First-principles data

crystal  symmetry  case  functional  remark  result  experiment
monoclinic WHf2SiO8  Pm  pressure: 3 GPa  vdW-DF-C09  -  density of states within about 0.4 eV of the Fermi level 0.232 states/eV per atom  -
beta-bismuth monoiodide  -  (001) plane strained biaxially by +3%  DFT-HSE06  -  calculated smallest direct gap 0.855 eV  BiI (C2/m): band gap = 0.12 eV (at 316 K, by angle-resolved photoemission, on a single crystal)
trigonal Ta5SiC6  P31m  -  revTPSS  -  density of states within about 0.4 eV of the Fermi level 0.346 states/eV per atom  -
GaB3N3P  P3m1  -  r²SCAN+D3(BJ)  -  hole mass (harmonic mean over directions) 0.556 m_e  -
SnSSe  P3m1  P3m1 order with 20% unlike pairs  DFT-r2SCAN  doubtful: it includes the strain energy of another functional's geometry  formation energy -0.45 eV per atom  -
trigonal Ag2CuSn  P3m1  pressure: 5 GPa  DFT-PBEsol  -  volume 16.7 Å³ per atom  -
cubic VPt3  Pm-3m  -  DFT-r2SCAN  -  formation energy -0.52 eV per atom  VPt3 (I4/mmm): formation enthalpy = -110 kJ/mol (direct synthesis calorimetry at 1473 K)
CoSBr  Pmmn  -  rev-vdW-DF2  -  density 4.861 g/cm³; mean distance to the nearest neighbour 2.287 Å; lattice constant a 3.388 Å; lattice constant b 4.395 Å; lattice constant c 7.842 Å; mean distance from the Co site to its 6 nearest neighbours 2.298 Å  -